Compound	Space group	System	measured	Theory	Theoretical smallest direct gap [eV]
Al4HgAs4Se	R3m	-	-	DFT-LDA	1.028
ZnMgO2	C2/m	at 10 gigapascals	ZnMgO2 (alloy, P63mc): band gap 4.5 eV (film)	HSEsol	4.526
Al4P3As	R3m	at 6 GPa	-	HSE06 hybrid DFT	2.944
InLaSe2	R-3m	-	-	DFT-LDA	1.503